{"compound": "Al1 Br3 Cs2 F3 Na1", "space_group": "#42", "method": "r²SCAN", "average ε_∞": 2.484, "orientationally averaged refractive index in the long-wavelength limit": 1.576}
{"compound": "Al2 Ga1 Ge1 La2", "space_group": "#187", "method": "PET-OMat-S (machine-learned potential)", "bulk modulus B_0 [GPa]": 67}
{"compound": "strontium peroxide", "space_group": "#63", "system": "under uniaxial strain of +1.5% in the [001] direction", "method": "r²SCAN", "strain-induced change in total energy [meV/atom]": 1.797, "σ_uniaxial (tensile > 0) [GPa]": 2.164}
{"compound": "Cd3 Mg1 S2 Se1 Te1", "space_group": "#8", "method": "HSE06", "calculated band gap [eV]": 2.0}
{"compound": "B2 Hf1 Mo1", "space_group": "#38", "method": "HSE06", "mean atomic volume [Å^3/atom]": 11}
{"compound": "Ac1 F6 Ga1", "space_group": "#166", "method": "PET-MAD-S 1.6+D3(BJ) (machine-learned potential)", "mean atomic volume [Å^3/atom]": 13}
{"compound": "Al1 Cu3", "space_group": "#47", "method": "r²SCAN", "shear sound speed (polycrystalline) [km/s]": 2.500, "Debye characteristic temperature from elastic data [K]": 364.5}
{"compound": "Ag3 O1", "space_group": "#162", "experimental value": "volume 15.16 Å³/atom (diffraction)", "method": "HSEsol", "mean atomic volume [Å^3/atom]": 15}
{"compound": "Au1 C1 Cr1 Sc2", "space_group": "#123", "system": "4 GPa", "method": "r2SCAN+rVV10", "electronic DOS in a window of about ±0.2 eV centered on the Fermi energy [states/eV per atom]": 0.390, "spin polarisation near the Fermi level [%]": 28.36, "max. atomic spin moment m_s [μB]": 2.285}
{"compound": "ordered Si₀.₅Ge₀.₅", "space_group": "#164", "system": "-0.75% isotropic strain within the (0001) plane", "method": "Tersoff (force field)", "mean atomic volume [Å^3/atom]": 21}
{"compound": "Ca1 H4 K1 Rb1", "space_group": "#107", "method": "OFR2", "enthalpy of formation [eV atom⁻¹]": -0.4}
{"compound": "BaSrCu3O5", "space_group": "Amm2", "method": "r2SCAN+rVV10", "electronic DOS in a window of about ±0.2 eV centered on the Fermi energy [states/eV per atom]": 0.319}